Computed values

[r2SCAN meta-GGA] Ti2AgAl3 (P3m1): lowest optical phonon frequency at Γ (imaginary shown as negative) = 56.75 1/cm
[WC] Cs2H2SSe (Pm): electron effective mass m* = 0.37 m0
[r2SCAN meta-GGA] HfCuAl5 (P4/mmm): intrinsic resistivity at 300 K = 22 micro-ohm cm
[LC-ωPBE] YScAl2N4 (P4mm) (remark: without LO-TO splitting): highest phonon wavenumber at q = 0 (without LO–TO splitting) = 869 1/cm
[HISS+SOC] BiTaO4 (I41/a): mean atomic volume = 13 Å3/atom [experiment: BiTaO4 (Pnna): volume 13.72 Å³/atom (diffraction)]
[DFT (PBEsol)] CaLaPd2As2 (P-3m1) (remark: without LO-TO splitting): highest phonon wavenumber at q = 0 (without LO–TO splitting) = 230 1/cm
[MACE-MPA-0 (machine-learned potential)] MgLuPt2Al2 (P-3m1) (remark: without LO-TO splitting): highest phonon wavenumber at q = 0 (without LO–TO splitting) = 322 1/cm
[DFT (PBEsol)] ZrSi2O6 (P-31m): electron effective mass m* = 0.99 m0
[GLLB-SC] ordered Ga0.25Al0.75N (P-43m): computed direct band gap = 5.481 eV [experiment: Ga0.25Al0.75N (alloy, wurtzite, P63mc): band gap 5.25 eV (film, 300 K, deep-UV photoluminescence)]
[TPSS] Ta2HfSi6 (C222): E_form = -0.6 eV/atom
[r2SCAN+rVV10] MgZnO2 (P4/mmm): E_form = -2.3 eV/atom
[AM05] Sc3Mn2Zn (P4/mmm): E_form = 0.0 eV/atom
[r2SCAN meta-GGA] ordered AgGa0.5Al0.5S2 (I-4): E_form = -0.8 eV/atom
[WC] Ni3InSn2 (P6/mmm), -3% biaxial strain in the (0001) plane: N(E) within ~0.2 eV of EF = 0.391 states/eV per atom
[r2SCAN meta-GGA] Y4CS2 (Cmmm): N(E) within ~0.2 eV of EF = 0.455 states/eV per atom
[MACE-MPA-0 (machine-learned potential)] TaAs (I41md), [001]–[110] shear strain: +1.5% (remark: without LO-TO splitting): highest phonon wavenumber at q = 0 (without LO–TO splitting) = 258 1/cm [experiment: TaAs (I41md): highest zone-centre phonon 261 cm⁻¹ (at room temperature, by polarised Raman scattering, on a single crystal)]
[r2SCAN meta-GGA] Sc2InN3 (I4/mmm), at 10 GPa: cell parameter a = 3.176 Å, length of lattice vector c = 13.54 Å, volumetric mass density = 6.002 g/cc, average nearest-neighbour interatomic distance = 2.207 Å, smallest first-neighbour distance of nitrogen = 2.188 Å, maximum first-shell N–neighbour separation r_max = 2.313 Å
[DFT (PBEsol)] L10 NbIr, -1.5% uniaxial strain parallel to [100]: lowest optical phonon frequency at Γ (imaginary shown as negative) = 153.9 1/cm
[r2SCAN meta-GGA] NaSe (P-1): computed direct band gap = 1.435 eV
[PET-MAD-S 1.6 (machine-learned potential)] TiTaMoAl (Pmmm): B0 = 155 GPa
[r2SCAN meta-GGA] CaLaRhPd (C2): mean atomic volume = 23 Å3/atom
[PET-OMAD-S (machine-learned potential)] Cu2SiS2Se (Imm2): G_Hill = 31.92 GPa, Young's modulus (Voigt–Reuss–Hill average) = 84.90 GPa, polycrystalline Poisson's ratio ν (Hill average) = 0.330, vL (polycrystal) = 5.254 km s⁻¹, transverse wave speed cT in a polycrystalline solid = 2.648 km s⁻¹, Debye temperature from elastic constants = 336.5 K
[DFT (PBEsol)] TaMo5 (P2/m) (remark: doubtful: it relaxed to a cell whose proportions differ from the given one's by over 8%; without LO-TO splitting): highest phonon wavenumber at q = 0 (without LO–TO splitting) = 271 1/cm
[DFT-LDA] CaAl2S4 (R-3m) (remark: without LO-TO splitting): highest phonon wavenumber at q = 0 (without LO–TO splitting) = 591 1/cm
[HSE06 hybrid DFT] Y2IrSi (Amm2): N(E) within ~0.2 eV of EF = 0.487 states/eV per atom, mean Fermi speed = 3.842 10⁵ m/s
[DFT-LDA] YPdAs (P63mc): mean atomic volume = 19 Å3/atom
[rVV10+SOC] HfSTe (P3m1): N(E) within ~0.2 eV of EF = 0.226 states/eV per atom
[PET-OMAD-S (machine-learned potential)] CaPdCuGa (R3m): mean atomic volume = 19 Å3/atom
[DFT (PBEsol)] Ga4PN2Sb (P-4m2): E_form = -0.1 eV/atom
[AM05] 3R-CuAlO2, +1.6% uniaxial strain parallel to [11-20]: strain energy per atom = 2.163 meV/atom, σ (uniaxial, tension positive) = 4.314 GPa
[rVV10] Sn3Se4TeS (Cm), on the lattice of Pt3Se4TeS: lowest optical phonon frequency at Γ (imaginary shown as negative) = 34.29 1/cm
[vdW-DF-C09] TiVS4 (P2/m) (remark: doubtful): E_form = -1.4 eV/atom